Heusler Ni2HfAl (Fm-3m): theory against experiment

### Superconducting temperature
| source | value | notes |
|---|---|---|
| isotropic Eliashberg theory in r2SCAN | 2.7 K | calculated |
| anisotropic Eliashberg theory in r2SCAN | 2.9 K | calculated |
| measured | 0.74 K | - |

### Debye temperature
| source | value | notes |
|---|---|---|
| PBEsol | 324.9 K | calculated |
| r2SCAN | 317 K | calculated |
| LDA | 315 K | calculated |
| PET-OMAD-S (machine-learned potential) | 308.6 K | calculated |
| measured | 287 K | calorimetric, low-temperature specific heat |

### Band gap
| source | value | notes |
|---|---|---|
| LAK | 0.00 eV | calculated |
| PBEsol | 0.00 eV | calculated |
| LDA | 0.00 eV | calculated |
| r2SCAN+rVV10 | 0.00 eV | calculated |
| vdW-DF3-opt1 | 0.00 eV | calculated |
| optB88-vdW | 0.00 eV | calculated |
| HSE12s+SOC | 0.00 eV | calculated |
| HSE06 | 0.00 eV | calculated |
| WC | 0.00 eV | calculated |
| r2SCAN | 0.00 eV | calculated |
| HISS | 0.00 eV | calculated |
| TPSS | 0.00 eV | calculated |
| TM | 0.00 eV | calculated |
| vdW-DF-cx | 0.00 eV | calculated |
| measured | 0 eV | Heusler, a metal, no gap |